BGO (bismuth orthogermanate) by vdW-DF2 => isotropic shear modulus 37.9 GPa, isotropic Young's modulus 90.9 GPa, isotropic Poisson's ratio 0.198, elastic constant C11 104 GPa, elastic constant C12 23.2 GPa, elastic constant C13 23.2 GPa; vs expt.: C11 = 115.8 GPa (single crystal, 298 K), C12 = 27 GPa (single crystal, 298 K)
filled skutterudite CeFe₄P₁₂ (space group Im3̄) by vdW-DF2 => isotropic shear modulus 107 GPa, isotropic Young's modulus 245 GPa, isotropic Poisson's ratio 0.144, elastic constant C11 264 GPa, elastic constant C12 40.1 GPa, elastic constant C13 40.1 GPa
α-antimony tritelluride by BEEF-vdW => isotropic shear modulus 9.84 GPa, isotropic Young's modulus 22.9 GPa, isotropic Poisson's ratio 0.165, elastic constant C11 54.9 GPa, elastic constant C12 12.6 GPa, elastic constant C13 4.5 GPa; vs expt.: shear modulus = 18 GPa (polycrystal, 300 K, resonant ultrasound), Young's modulus = 45 GPa (polycrystal, 300 K, resonant ultrasound)
cubic GaV₄S₈ by vdW-DF2 => isotropic shear modulus 39.9 GPa, isotropic Young's modulus 98.9 GPa, isotropic Poisson's ratio 0.240, elastic constant C11 105 GPa, elastic constant C12 42.6 GPa, elastic constant C13 42.6 GPa
magnesium monoxide by BLYP => isotropic shear modulus 113 GPa, isotropic Young's modulus 269 GPa, isotropic Poisson's ratio 0.192, elastic constant C11 251 GPa, elastic constant C12 93.3 GPa, elastic constant C13 93.3 GPa; vs expt.: shear modulus = 131 GPa, Young's modulus = 310 GPa (ceramic, typical value), Poisson's ratio = 0.18 (298 K), C11 = 286 GPa (single crystal, 298 K, adiabatic), C12 = 96.5 GPa (rock salt, single crystal, 293 K)
Li2O (space group Fm-3m) by DFT (r2SCAN) => isotropic shear modulus 76.0 GPa, isotropic Young's modulus 177 GPa, isotropic Poisson's ratio 0.162, elastic constant C11 219 GPa, elastic constant C12 21.3 GPa, elastic constant C13 21.3 GPa; vs expt.: Young's modulus = 140 GPa (ceramic), C11 = 202 GPa (300 K, inelastic neutron scattering), C12 = 25 GPa
calcium metastannate (space group Pnma) by AM05 => isotropic shear modulus 81.4 GPa, isotropic Young's modulus 207 GPa, isotropic Poisson's ratio 0.274, elastic constant C11 282 GPa, elastic constant C12 93.8 GPa, elastic constant C13 110 GPa; vs expt.: shear modulus = 89.3 GPa (powder, ultrasonic interferometry)
rock salt magnesium monosulfide (space group Fm3̄m) by r2SCAN+D4 => isotropic shear modulus 59.4 GPa, isotropic Young's modulus 143 GPa, isotropic Poisson's ratio 0.207, elastic constant C11 158 GPa, elastic constant C12 43.7 GPa, elastic constant C13 43.7 GPa
lithium metagallate (space group Pna2₁) by rev-vdW-DF2 => isotropic shear modulus 47.1 GPa, isotropic Young's modulus 120 GPa, isotropic Poisson's ratio 0.276, elastic constant C11 169 GPa, elastic constant C12 68.9 GPa, elastic constant C13 52.1 GPa
spinel tricobalt tetraoxide by DFT-PBE => isotropic shear modulus 82.5 GPa, isotropic Young's modulus 218 GPa, isotropic Poisson's ratio 0.323, elastic constant C11 300 GPa, elastic constant C12 159 GPa, elastic constant C13 159 GPa; vs expt.: shear modulus = 83.7 GPa (polycrystal, 295 K, resonant ultrasound spectroscopy), Young's modulus = 219 GPa (polycrystal, 295 K, resonant ultrasound spectroscopy), Poisson's ratio = 0.308 (polycrystal, 295 K, resonant ultrasound spectroscopy)
Bi4Si3O12 (space group I-43d) by RPBE => isotropic shear modulus 42.9 GPa, isotropic Young's modulus 94.3 GPa, isotropic Poisson's ratio 0.0992, elastic constant C11 96.2 GPa, elastic constant C12 10.7 GPa, elastic constant C13 10.7 GPa
dreyerite (bismuth orthovanadate) by BEEF-vdW => isotropic shear modulus 34.5 GPa, isotropic Young's modulus 93.0 GPa, isotropic Poisson's ratio 0.350, elastic constant C11 168 GPa, elastic constant C12 37.1 GPa, elastic constant C13 77.4 GPa
titanium tin carbide MAX phase by revPBE+D3 => isotropic shear modulus 110 GPa, isotropic Young's modulus 268 GPa, isotropic Poisson's ratio 0.213, elastic constant C11 293 GPa, elastic constant C12 83.9 GPa, elastic constant C13 87.4 GPa; vs expt.: shear modulus = 83.9 GPa, Young's modulus = 207.4 GPa, Poisson's ratio = 0.24
orthorhombic CaZrO3 (space group Pnma) by rev-vdW-DF2 => isotropic shear modulus 89.5 GPa, isotropic Young's modulus 226 GPa, isotropic Poisson's ratio 0.260, elastic constant C11 299 GPa, elastic constant C12 87.2 GPa, elastic constant C13 114 GPa; vs expt.: Young's modulus = 180 GPa (ceramic)
neighborite (sodium magnesium trifluoride) by MS2 => isotropic shear modulus 46.0 GPa, isotropic Young's modulus 115 GPa, isotropic Poisson's ratio 0.252, elastic constant C11 145 GPa, elastic constant C12 45.5 GPa, elastic constant C13 55.5 GPa; vs expt.: shear modulus = 46.7 GPa (orthorhombic perovskite, single crystal, 298 K, isotropic average)
CaB₃O₃(OH)₅·4H₂O (space group P2₁/c) by optB86b-vdW (remark: it relaxed far from the starting structure) => isotropic shear modulus 16.3 GPa, isotropic Young's modulus 42.3 GPa, isotropic Poisson's ratio 0.296, elastic constant C11 63.7 GPa, elastic constant C12 20.5 GPa, elastic constant C13 20.3 GPa